Simulation summary

GGA-PBEsol gives MgNiO₂ in No. 123 (remark: doubtful: the run may have ended in a false, metastable or unconverged electronic or spin state) a maximum zone-centre vibrational frequency of the computational cell of 549.2 cm^-1. PET-MAD-S 1.6 (machine-learned potential) predicts that Cs₂CaI₃Cl in No. 71 has a modulus of rigidity (Hill average) of 6.46 GPa, a VRH Young's modulus of 16.64 GPa, a maximum zone-centre vibrational frequency of the computational cell of 256.4 cm^-1, an enthalpy of mixing ΔH_mix from the I4/mmm end members Cs₂CaI₄ and Cs₂CaCl₄ of -18.87 meV per atom, a Poisson's ratio from the Hill-averaged bulk and shear moduli of 0.288 and a polycrystalline longitudinal sound velocity of 2.428 km/s. r2SCANh gives TeO₃ in No. 182 a calculated VBM–CBM gap of 1.67 eV. As measured, TeO3 (R-3c) has an optical gap of 3.1 eV (at an unstated temperature, by diffuse reflectance). LAK predicts that 3R-NbSe2 in R3m (+1% biaxial strain in the (0001) plane, other dimensions held) has a N(E) within ~0.2 eV of EF of 0.946 states/eV per atom and an average vF of 2.218 10⁵ m/s. r2SCAN meta-GGA gives Li₆S₂Se in No. 139 (remark: doubtful) an electron effective mass of 0.39 mₑ. r2SCAN+rVV10 predicts that SnBr₂ in No. 12 (+1.5% axial strain in the [100] direction) has a calculated minimum direct energy gap of 2.272 eV. Experiment gives unstrained SnBr2 (Pnma) a band gap of 3.4 eV (powder, 300 K, diffuse reflectance). AM05 gives Ti₄InSnC₂ in No. 187 (remark: doubtful: it includes the strain energy of another functional's geometry) a formation enthalpy of -0.79 eV atom⁻¹. r2SCAN+D4 predicts that 3R-InSe (ε_biax = -1% in the (0001) plane) has a calculated minimum direct energy gap of 1.036 eV. Experiment gives unstrained InSe (rhombohedral, R3m) a smallest direct gap of 1.35 eV. r2SCAN-L predicts that Ti₄ZrN₄ in No. 87 has a N(E) within ~0.2 eV of EF of 0.494 states/eV per atom. r2SCAN meta-GGA gives In2Ga2BN5 in R3m a formation enthalpy of -0.17 eV atom⁻¹. DFT-LDA predicts that CoCuPd₈ in No. 65 (external pressure of 6 GPa) has a N(E) within ~0.2 eV of EF of 1.656 states/eV per atom, a spin polarisation of the electronic states near the Fermi level of -32.96 % and a maximum local spin moment of 1.991 Bohr magnetons. optB86b-vdW predicts that Hf₂Pt₂ZnHg in No. 12 has a N(E) within ~0.2 eV of EF of 0.400 states/eV per atom. vdW-DF3-opt1 predicts that Ge₃SbGaTe₆ in No. 160 has a N(E) within ~0.4 eV of EF of 0.365 states/eV per atom. DFT-LDA gives TiSe2Br2 in C2/m (remark: doubtful: it includes the strain energy of another functional's geometry) a formation enthalpy of -1.09 eV atom⁻¹. WC predicts that MnHfSb₂ in No. 164 has a net magnetic moment μ of 0.97 μ_B/atom. GGA-PBEsol predicts that Ge₂Sn₂TeSSe₂ in No. 8 has an average distance between S and its 3 nearest neighbours of 2.606 Å and an average distance between Te and its 3 nearest neighbours of 2.919 Å. GGA-PBEsol predicts that CaGeF₆ in No. 166 has a frequency of the lowest Γ-point optical mode (negative values denote imaginary frequencies) of -61.59 cm^-1, a mean clamped-ion dielectric constant of 2.382, an isotropically averaged refractive index n(λ → ∞) of 1.543 and a birefringence n∥ − n⊥ relative to the optic axis of 0.040. MS1 predicts that AgMg₂GaO₄ in No. 121 has a calculated VBM–CBM gap of 1.13 eV. r2SCAN meta-GGA predicts that VW₃ in No. 123 has a basal-plane ρλ of 10.69 10⁻¹⁶ Ω m² and a bulk resistivity × MFP, c direction of 10.10 10⁻¹⁶ Ω m². Stillinger-Weber (force field) gives CdHgS2 in I-42d (+0.5% biaxial strain in the (100) plane) a frequency of the lowest Γ-point optical mode (negative values denote imaginary frequencies) of 88.62 cm^-1. RPA@r2SCAN gives Nb₂V₃Ni in No. 166 a formation enthalpy of -0.09 eV atom⁻¹. r2SCAN meta-GGA predicts that KBaSF in P4/nmm has a volume of 25.6 Å^3/atom. PET-OMat-S (machine-learned potential) predicts that BaHfIrAl in No. 216 (remark: without LO-TO splitting) has a top zone-centre optical mode of 232 cm^-1. r2SCAN+rVV10 predicts that tetragonal scheelite BiVO₄ in No. 88 (ε_biax = -3% in the (110) plane) has a calculated VBM–CBM gap of 2.16 eV. HSE06 hybrid DFT predicts that FrNiH in No. 63 (remark: without LO-TO splitting) has a top zone-centre optical mode of 1560 cm^-1. PET-OMat-S (machine-learned potential) gives YLiSTe in No. 166 a formation enthalpy of -1.57 eV atom⁻¹. r2SCAN meta-GGA predicts that Ca3CuAg2 in P4/mmm has a room-temperature resistivity of 12.9 micro-ohm cm. GGA-PBEsol gives MgCdSeTe in No. 160 a Debye temperature derived from elastic moduli of 184.7 K. WC gives Zr2VC3 in I4/mmm a N(E) within ~0.2 eV of EF of 0.408 states/eV per atom. HSE06 hybrid DFT gives SrMgO₂ in No. 123 a volume of 13.9 Å^3/atom. HSEsol gives ZnS in No. 156 (ε_biax = -2% in the (112̄0) plane) a calculated VBM–CBM gap of 3.28 eV. Experimentally, unstrained ZnS (sphalerite, F-43m) has a band gap of 3.67 eV. PET-MAD-S 1.6+D3(BJ) (machine-learned potential) gives ordered AlSe₀.₅S₀.₅ in No. 160 a stiffness matrix element C44 of 3.97 GPa and a Poisson's ratio from the Hill-averaged bulk and shear moduli of 0.243.